Crystal, Symmetry, Case, Functional, Remark, Result, observed
Pt5Ag3, Amm2, -, r²SCAN, -, volume 15.9 Å³/atom, -
orthorhombic Sr3CaAu6Ag2, F222, at p = 0.5 GPa, r²SCAN, -, calculated band gap 0.00 eV, -
orthorhombic CrSi2, Fddd, "[010], [100] shear strain component = +3.38%", PBE0-1/3, -, onset of strong absorption (10 per μm) 2.409 eV; reflectance at 589 nm 45.27 %; refractive index at 589 nm 5.113; extinction coefficient at 589 nm 0.022; refractive index at 193 nm 4.356; extinction coefficient at 193 nm 2.865, "CrSi2 (P6222): refractive index 5.3 (film, optical constants measured by Bost and Mahan)"
orthorhombic Au6Pt5, Immm, -, MACE-MPA-0 (machine-learned potential), doubtful: it relaxed to a cell whose proportions differ from the given one's by over 8%, bulk modulus 150 GPa, -